Calculated properties

At the PBE0 level, a neutral O vacancy defect (next to 3 Si) in O8 Si3 Zr1 [Cmmm] (simulation box of 24 atoms) (remark: doubtful) shows a calculated max. energy gap near E$_F$ of 2.979 eV.

At the RS-DDH level, Ga1 In1 Se3 [Cc] shows a calculated max. energy gap near E$_F$ of 1.889 eV and a calculated HOMO-LUMO gap of 1.889 eV.

According to DFT-LDA, ordered AlP$_{0.375}$As$_{0.5}$Sb$_{0.125}$ [Pm] has a calculated max. energy gap near E$_F$ of 0.877 eV and a calculated HOMO-LUMO gap of 0.877 eV.

At the GGA-PBEsol level, a neutral Hg antisite on the Zn site (next to 2 Se and 2 Te) in Hg1 Se2 Te4 Zn5 [P3] (simulation box of 36 atoms) shows a calculated max. energy gap near E$_F$ of 0.376 eV and a calculated HOMO-LUMO gap of 0.376 eV.

At the HSE level, Cu at the Ta position in double perovskite Sr$_2$AlTaO$_6$ [Fm-3m] (x_Cu = 25%) shows a calculated max. energy gap near E$_F$ of 3.968 eV.

At the B1WC level, a neutral S interstitial in Hg4S2SeTe [Pmm2] (32-atom cell) shows a calculated max. energy gap near E$_F$ of 0.680 eV and a calculated HOMO-LUMO gap of 0.680 eV.

In experiments on In2S3 (I41/amd), the band gap is 2.0 eV (beta, tetragonal, single crystal, optical absorption). According to HSE, In2S3 [I41/amd] has a calculated max. energy gap near E$_F$ of 1.879 eV and a calculated HOMO-LUMO gap of 1.879 eV.

At the HSE level, In8PAs6Sb [Fmm2] shows a calculated max. energy gap near E$_F$ of 0.375 eV and a calculated HOMO-LUMO gap of 0.375 eV.

According to HSE06+D3(BJ), a neutral I vacancy defect (next to 1 Zr) in Cu1 I6 Zr1 [C2] (simulation box of 32 atoms) has a calculated max. energy gap near E$_F$ of 1.321 eV, a calculated HOMO-LUMO gap of 0.753 eV, a total magnetic moment per cell of 3 μ_B and a highest spin magnetic moment among all atomic sites of 0.400 μ_B.

According to r2SCAN50, a neutral Ag antisite on the As site (site 2 of 2) in Ag1 As5 Ba8 [I-4] (simulation box of 28 atoms) (remark: doubtful) has a calculated max. energy gap near E$_F$ of 2.324 eV and a calculated HOMO-LUMO gap of 2.324 eV.

According to r²SCAN, Cl at the Te position (site 2 of 7) in ordered WS$_{0.25}$Te$_{1.75}$ [Cm] (substitution level 1/14) has a calculated max. energy gap near E$_F$ of 0.304 eV and a calculated HOMO-LUMO gap of 0.000 eV.

According to HSE, Cd6 Hg1 S5 Se2 [R3m] has a calculated max. energy gap near E$_F$ of 0.997 eV and a calculated HOMO-LUMO gap of 0.997 eV.

At the r²SCAN level, Rb at the Cs position in At3 Ca1 Cs1 [P6$_3$/mmc] (substitution level 1/6) shows a calculated max. energy gap near E$_F$ of 3.266 eV and a calculated HOMO-LUMO gap of 3.266 eV.

According to GGA-PBEsol, a neutral B vacancy defect in B3 Li1 N6 Sr4 [Im-3m] (simulation box of 28 atoms) has a calculated max. energy gap near E$_F$ of 1.296 eV and a calculated HOMO-LUMO gap of 0.439 eV.

According to DD-r2SCANH, Br1 Cl2 Nb1 O1 [C2] has a calculated max. energy gap near E$_F$ of 4.318 eV and a calculated HOMO-LUMO gap of 4.318 eV.

Experimentally, undoped LaGaO3 (Pnma) has a band gap of 4.4 eV. According to PBEsol+U, Ti at the Ga position in rhombohedral LaGaO$_3$ [R-3c] (x_Ti = 25%) has a calculated max. energy gap near E$_F$ of 2.684 eV and a calculated HOMO-LUMO gap of 1.261 eV.

At the HSE level, Sn at the Ta position in orthorhombic LaTaO$_4$ (substitution level 1/4) shows a calculated max. energy gap near E$_F$ of 3.037 eV, a calculated HOMO-LUMO gap of 2.163 eV, a total magnetic moment per cell of 1 μ_B and a highest spin magnetic moment among all atomic sites of 0.770 μ_B.

According to LDA+U, Sc2TiO5 [Cmc21] has a calculated max. energy gap near E$_F$ of 3.555 eV and a calculated HOMO-LUMO gap of 3.555 eV.

According to GGA-PBEsol, S substituting for Cl (site 1 of 6) in KTcCl3 [Cc] (1 in 24) has a calculated max. energy gap near E$_F$ of 0.908 eV and a calculated HOMO-LUMO gap of 0.476 eV.

Experimentally, undoped ReSSe (alloy, P-1) has an optical gap of 1.39 eV (exciton peak in optical absorption). At the DFT-LDA level, As substituting for S in ReSSe [I-4m2] (1 in 8) shows a calculated max. energy gap near E$_F$ of 0.256 eV and a calculated HOMO-LUMO gap of 0.000 eV.

In experiments on La2O3 (C-form, Ia-3), the optical gap is 5.6 eV (film, onset of strong absorption, UV absorption edge). At the TASK level, Cd at the La position (site 1 of 2) in cubic La$_2$O$_3$ (substitution level 1/16) shows a calculated max. energy gap near E$_F$ of 4.976 eV and a calculated HOMO-LUMO gap of 0.000 eV.

At the B3PW91 level, C at the N position (next to 2 Ge) in Ge1 N4 Y2 Zn1 [Pm] (substitution level 1/16) shows a calculated max. energy gap near E$_F$ of 2.206 eV, a calculated HOMO-LUMO gap of 2.206 eV, a total magnetic moment per cell of 1 μ_B and a highest spin magnetic moment among all atomic sites of 0.375 μ_B.

Experiment gives K1 O3 Ta1 (Pm-3m) a band gap of 3.5 eV (n-type). According to r2SCANh, a neutral Ta vacancy defect (6-fold site) in K1 O3 Ta1 [C2/c] (simulation box of 40 atoms) has a calculated max. energy gap near E$_F$ of 4.119 eV, a calculated HOMO-LUMO gap of 0.408 eV, a total magnetic moment per cell of 1 μ_B and a highest spin magnetic moment among all atomic sites of 0.201 μ_B.

At the GGA-PBEsol level, P at the Te position in a sheet of I1 Sc1 Te1 (substitution level 1/12) shows a calculated max. energy gap near E$_F$ of 0.554 eV and a calculated HOMO-LUMO gap of 0.000 eV.

In experiments on undoped AlSb (zincblende, F-43m), the band gap is 1.58 eV (300 K). According to HSE, Na substituting for Al in AlSb [F-43m] (1 in 16) has a calculated max. energy gap near E$_F$ of 1.488 eV and a calculated HOMO-LUMO gap of 0.000 eV.

As measured, undoped Mg2SiO4 (forsterite, Pnma) has an optical gap of 7.5 eV (single crystal, onset of absorption, possibly excitonic, band gap may be higher, optical transmission). According to HSE, Se substituting for Si in Mg2SiO4 [P-3m1] (1 in 6) has a calculated max. energy gap near E$_F$ of 4.586 eV and a calculated HOMO-LUMO gap of 4.586 eV.

At the r2SCAN+D3(BJ)-ATM level, Zn at the In position (site 3 of 5) in ordered In$_{0.625}$Ga$_{0.375}$N [Pm] (substitution level 1/10) shows a calculated max. energy gap near E$_F$ of 0.577 eV and a calculated HOMO-LUMO gap of 0.000 eV.

At the HSE level, a neutral Ti antisite on the Ge site in Ge1 O4 Ti1 [P2$_1$2$_1$2] (simulation box of 24 atoms) shows a calculated max. energy gap near E$_F$ of 3.864 eV and a calculated HOMO-LUMO gap of 3.864 eV.

At the HSEsol level, a sheet of YBr3 shows a calculated max. energy gap near E$_F$ of 5.339 eV and a calculated HOMO-LUMO gap of 5.339 eV.

At the HSE level, Au substituting for K in KLaO2 [P63/mmc] (1 in 8) shows a calculated max. energy gap near E$_F$ of 4.795 eV and a calculated HOMO-LUMO gap of 4.795 eV.

At the HSE level, Mg3 Ni5 O8 [R-3m] (remark: not the ground state) shows a calculated max. energy gap near E$_F$ of 3.564 eV, a calculated HOMO-LUMO gap of 3.564 eV and a highest spin magnetic moment among all atomic sites of 1.758 μ_B.

At the DD-r2SCANH level, a neutral Zn vacancy defect in Cd1 Rb2 S4 Zn2 [C2/m] (simulation box of 36 atoms) (remark: doubtful) shows a calculated max. energy gap near E$_F$ of 2.958 eV, a total magnetic moment per cell of 2 μ_B and a highest spin magnetic moment among all atomic sites of 0.329 μ_B.